LDA run on orthorhombic WHfV2O8 (space group Cmmm, No. 65), FM ordering finished: average DOS within approximately ±0.4 eV of the Fermi level = 0.558 states/eV per atom, spin polarisation in the vicinity of the Fermi level = 48.77 %, largest single-site spin moment (m_max) = 1.341 μ_B
vdW-DF-C09 run on Sb10S3 (space group R-3m) finished: formation energy from the elements = -0.16 eV per atom
WC run on hexagonal YPtAl (space group P-62m, No. 189) finished: mean atomic volume = 19.4 Å³ per atom
PBEsol run on In5AlP4As2 (space group Cm), +2% biaxial strain in the (001) plane finished: mean atomic volume = 26.1 Å³ per atom
PBEsol run on hexagonal LiNa2CuTe2 (space group P-6m2, No. 187) finished: elastic modulus C33 = 25.26 GPa, elastic modulus C44 = 13.08 GPa
HSE06+D3(BJ) run on zinc-blende BeTe finished: theoretical min. direct gap = 4.474 eV; vs measured: smallest direct gap 4.1 eV (298 K)
PBEsol run on trigonal PbSi2C2Sn (space group P3m1, No. 156) finished: average DOS within approximately ±0.2 eV of the Fermi level = 0.314 states/eV per atom
PBE run on hexagonal ordered Na0.5Li0.5S (space group P-6m2, No. 187) finished: electron effective mass = 0.50 m₀
MS2 run on Ruddlesden-Popper Sr2ZrO4 (space group I4/mmm, No. 139), P = 12 GPa (remark: doubtful) finished: electron effective mass = 0.50 m₀
HSE06 run on tetragonal Sr2HfRuO6 (space group I4/m, No. 87) finished: net magnetic moment μ = 0.20 μB per atom
PBE run on rhombohedral ordered In0.8Ga0.2Sb (space group R3m, No. 160), +1% strain applied along the [11-20] axis finished: energy relative to the unstrained structure = 0.552 meV per atom, stress along the uniaxial loading direction (positive for tension) = 0.515 GPa
vdW-DF2 run on Mn2Ni3Zn (space group P4/mmm) (remark: doubtful: it includes the strain energy of another functional's geometry) finished: formation energy from the elements = -0.15 eV per atom
HSE06@PBE run on Si2CO6 (space group C2), +1.2% uniaxial strain along [010] finished: theoretical Eg = 8.40 eV
BLYP run on SnSiC2 (space group R3m) finished: mean atomic volume = 14.0 Å³ per atom
SevenNet-0 (machine-learned potential) run on Ti2Ta2NbNi5 (space group P4/mmm) finished: elastic modulus C11 = 147.7 GPa, elastic modulus C12 = 198.7 GPa, elastic modulus C13 = 184.1 GPa, elastic modulus C33 = 213.4 GPa, elastic modulus C44 = 52.70 GPa
r²SCAN run on ThAu2Al2 (space group P4/nmm) (remark: without LO-TO splitting) finished: ω_max(Γ) = 337 cm⁻¹
SCC-DFTB (tight binding) run on cubic diamond (C), +1.2% biaxial strain parallel to (001) finished: frequency of the lowest Γ-point optical mode (negative values denote imaginary frequencies) = 1348 cm⁻¹
PBE run on EuBaHfTiO6 (space group F-43m), -2% biaxial strain in the (001) plane finished: ρ_calc = 7.758 g/cc, average nearest-neighbor distance ⟨dNN⟩ = 2.144 Å, shortest O–X distance (X in the first shell) = 1.943 Å, longest O–X distance (X = first-shell neighbor) = 2.095 Å, strain perpendicular to the (001) plane = 1.274 %
r²SCAN run on Sn (space group Fm-3m) finished: average DOS within approximately ±0.2 eV of the Fermi level = 0.506 states/eV per atom
r²SCAN run on cubic Hf4CN3 (space group Pm-3m, No. 221), -1% biaxial strain parallel to (001) finished: mean atomic volume = 11.5 Å³ per atom
PBE+D3(BJ) run on trigonal HfZr2S5Se (space group P3m1, No. 156), +2.25% [1-100]/[11-20] shear strain finished: energy relative to the unstrained structure = 1.936 meV per atom, shearing stress (τ) = 1.238 GPa
r²SCAN run on NbN (space group Fm-3m), at 3 GPa finished: mean atomic volume = 10.9 Å³ per atom; vs measured: NbN (Fm-3m) at ambient pressure: volume 10.50 Å³/atom (diffraction)
SevenNet-0 (machine-learned potential) run on cubic Cs2CuAsBr6 (space group Fm-3m, No. 225) finished: formation energy from the elements = -1.07 eV per atom
r²SCAN run on tetragonal Pb2HfNbO6 (space group P4mm, No. 99), P = 9 GPa (remark: doubtful: it includes the strain energy of another functional's geometry) finished: enthalpy relative to the P4/mmm phase = 9.92 meV per atom